zinc blende gallium antimonide, applied [110]–[001] shear of +6.75% by vdW-DF2 (remark: without LO-TO splitting) => highest Γ-point phonon frequency 191 cm⁻¹; vs measured: unstrained GaSb (zinc blende, F-43m): highest zone-centre phonon 225.6 cm⁻¹ (Raman scattering)